Computed values

According to r2SCAN meta-GGA, the (10-10) surface of Nb3AsTe3 (space group P63/m) (ending in Te over Nb) has a work function φ of 4.92 eV.
At the r2SCAN meta-GGA level, the (001) intermetallic La₄ZnGa₃ surface (space group I4/mmm, no. 139) (outermost layer a half-occupied layer of ZnGa, subsurface 2 La) shows an average surface stress (f_xx + f_yy)/2 (positive in tension) of 0.5 N/m.
At the HSE06 hybrid DFT level, V_Ag in CuAg₂AsSe₄ (space group I-4, no. 82) (site 2a at 0 0 0) shows a (0/-1) charge transition level above the VBM of 0.09 eV and a (0/-1) charge transition level below the CBM of 0.32 eV.
According to HSE06 hybrid DFT, a (101) slab of potassium tin bromide (KSn₂Br₅) (space group I4/mcm, no. 140) (outermost layer a half-occupied layer of Br, subsurface Br and Sn, from the bulk band edges) has an EA of 3.69 eV.
At the r²SCAN+rVV10 with HSE06 band edges level, N_Se in SnGa₄Sb₂Se (space group I-42m, no. 121) (in the growth that favours it most) shows a formation energy with the Fermi level at midgap of 1.72 eV.
According to r2SCAN meta-GGA, V_Al[0] in intermetallic ScTi₂Al₅ (space group I4/mmm, no. 139) (site 2b at 0 0 0.5, Al-rich) has a formation enthalpy of 1.87 eV.
According to r2SCAN meta-GGA, the (113) intermetallic Mg₉InBi₂ surface (space group P4/mmm, no. 123) (outermost layer Mg₉InBi₂, subsurface Mg₉InBi₂) has an average surface stress (f_xx + f_yy)/2 (positive in tension) of 1.1 N/m.
According to r2SCAN meta-GGA, a (101) slab of terbium iron silicide (TbFe₂Si₂) (space group I4/mmm, no. 139) (outermost layer a half-occupied layer of Tb, subsurface Fe) has an average surface stress (f_xx + f_yy)/2 (positive in tension) of -0.1 N/m.
According to r²SCAN with HSE06 band edges, Li_Mg in MgTeO₄ (space group P2/c, no. 13) (remark: further charges may be stable) has a N_unpaired (q = 0) of 1 and a N_unpaired (q = -1) of 0.00.
At the DD-RSH-CAM level, La_Ba in barium silver scandium selenide (BaAgScSe₃) (space group P2₁/m, no. 11) shows a (+1/0) charge transition level above the VBM of 1.72 eV and a (+1/0) charge transition level below the CBM of 0.03 eV.
According to r²SCAN with HSE06 band edges, V_Sr in strontium zinc palladium oxide (Sr₃ZnPdO₆) (space group R-3c, no. 167) (in the growth that favours it most) has a formation energy with the Fermi level at midgap of 2.02 eV.
At the r²SCAN with HSE06 band edges level, V_N in ordered Ga₀.₂₅Al₀.₇₅N (space group P-43m, no. 215) shows a zero-phonon line for electron capture in charge state +2 of 3.74 eV, a reorganisation energy λ for electron capture by a centre of charge +2 of 0.99 eV, an average phonon energy for electron capture in charge state +2 of 53 meV, a lower bound on the Huang–Rhys factor S for electron capture in charge state +2 of 18.7, a classical electron capture barrier for charge state +2 of 1.92 eV and an emission peak energy for radiative electron capture in charge state +2 of 2.75 eV.
At the r²SCAN with HSE06 band edges level, Si_Ga in GaMg₂PN₄ (space group Pmn2₁, no. 31) shows a N_unpaired (q = +1) of 0.00, a N_unpaired (q = 0) of 1 and a N_unpaired (q = -1) of 0.00.
According to r2SCAN meta-GGA, the (101) ordered In₀.₅Al₀.₅N surface (space group I-42d, no. 122) (outermost layer a half-occupied layer of N, subsurface In) has a displacement of surface nitrogen atoms away from the middle of the slab of 0.04 Å.
At the r2SCAN meta-GGA level, a dilute Mg solute in Cr (space group Im-3m) (remark: it replaces Cr) shows a solution enthalpy referenced to the pure solute element of 1.09 eV, a dissolution energy at saturation of 1.09 eV and a solute misfit volume of 9.1 Å³ per solute atom.
According to r2SCAN meta-GGA, Au at infinite dilution in titanium niobium nitride (Ti₃NbN₄) (space group Pm-3m, no. 221) (remark: it replaces N; with a chemical potential of -2.2 eV for the replaced atom) has a solution enthalpy referenced to the pure solute element of 4.86 eV.
According to r²SCAN with HSE06 band edges, F on O's site in hexagonal Li2O2 (space group P63/mmc) (remark: further charges may be stable) has a N_unpaired (q = 0) of 1 and a N_unpaired (q = -1) of 0.00.
At the r2SCAN meta-GGA level, a disordered solid solution of Nb₀.₇₅Cr₀.₂₅B₂ (space group P6/mmm, no. 191) shows an average first-neighbour Nb–B interatomic distance of 2.43 Å and an average first-neighbour Cr–B interatomic distance of 2.40 Å.
According to HSE06 hybrid DFT, N on P's site next to a vacancy of In in zinc-blende InP (space group F-43m) (remark: N_P–v_In(0) can rearrange into a lower defect; the host may rearrange around N_P–v_In(0); N_P–v_In can rearrange into a lower defect; v_In(0) can rearrange into a lower defect; the host may rearrange around v_In(0); v_In can rearrange into a lower defect) has a binding energy E_b (neutral pair from neutral constituents, energy cost of separating the pair) of 0.17 eV.
At the DD-RSH-CAM level, In_Cd in ordered Cd₀.₅Zn₀.₅Se (space group R3m, no. 160) shows a (+1/0) charge transition level above the VBM of 2.24 eV and a (+1/0) charge transition level below the CBM of 0.02 eV.
At the r²SCAN with HSE06 band edges level, Na_Ca in rock-salt CaS (space group Fm-3m, no. 225) (remark: further charges may be stable) shows a (0/-1) charge transition level above the VBM of 0.38 eV and a (0/-1) charge transition level below the CBM of 3.04 eV.
At the r2SCAN meta-GGA level, a self-localized hole in Hf₃O₃N₂ (space group Cm, no. 8) shows a self-trapping energy of 0.15 eV, a level position above the VBM of 0.95 eV and a strain energy of the distorted lattice of 0.80 eV.
According to r2SCAN meta-GGA, aluminum tantalum oxide (AlTaO₄) (space group C2/m, no. 12) has a volume per atom of 11.8 A^3/atom. In experiments on it, the volume is 11.73 Å³/atom (diffraction).
According to HSE06 hybrid DFT, Mg_Cu in stannite ZnCu₂SiS₄ (space group I-42m, no. 121) has a (+1/0) charge transition level above the VBM of 2.50 eV and a (+1/0) charge transition level below the CBM of 0.04 eV.
According to r²SCAN with HSE06 band edges, Hᵢ in ordered Sn₀.₂₅Ge₀.₇₅O₂ (space group Immm, no. 71) (in the growth that favours it most) has a formation energy with the Fermi level at midgap of -0.11 eV.
According to r²SCAN+rVV10, the (011) C₈H₄₀N₄O₁₆P₄ surface (space group P2₁/c, no. 14) (outermost layer H (out of 4 H), subsurface CH₂ (out of CH₃O₂), H (out of HN), a half-occupied layer of H, H, C, N (out of HN), HO₂ (out of CH₃O₂), 2 H, H, 3 H (out of 4 H) and CO, from the bulk band edges) has an EA of -0.39 eV.
At the r²SCAN with HSE06 band edges level, Co_Al in Al₂Ge₂O₇ (space group C2/c, no. 15) shows a full width at half maximum of the emission band at 300 K for hole capture at charge -1 of 0.69 eV.
According to r2SCAN meta-GGA, the (011) orthorhombic Mo₃Y₂O₁₂ surface (space group Pbcn, no. 60) (outermost layer 2 O (out of 3 O), subsurface Mo (out of MoO), O (out of MoO), O, O, O, O, O (out of 3 O), O, Y₂Mo₂, 6 O, Y₂Mo₂, O, 3 O, O, O, O, O, MoO, MoO, O, O, O, O, 3 O and O, from the bulk band edges) has an EA of 4.11 eV.
According to r2SCAN meta-GGA, a random alloy of Mg1.238Mn0.762Si (space group Fm-3m) has an alloy formation energy relative to the end members of 49.5 meV per atom, an Ω (regular solution model) of 0.315 eV per shared site, a mass density of 2.83 g/cc and an excess volume relative to Vegard's law of 1.2 %.
According to r2SCAN meta-GGA, V_N[0] in calcium lanthanum nitride (CaLa₅N₆) (space group C2/m, no. 12) (site 8j at 0.25 0.33 0.75, N-rich) has a formation enthalpy of -0.72 eV.
At the r²SCAN+rVV10 level, the (001) ordered TiTe₁.₅Se₀.₅ surface (space group Pm, no. 6) (outermost layer Te, subsurface Se) shows a work function φ of 5.07 eV.
According to r²SCAN+rVV10 with HSE06 band edges, Se_Te in Al₂Ag₂Te₃Se (space group C2, no. 5) (site 4c at 0.25 0.73 0.73, in the growth that favours it most) has a formation energy with the Fermi level at midgap of 0.11 eV.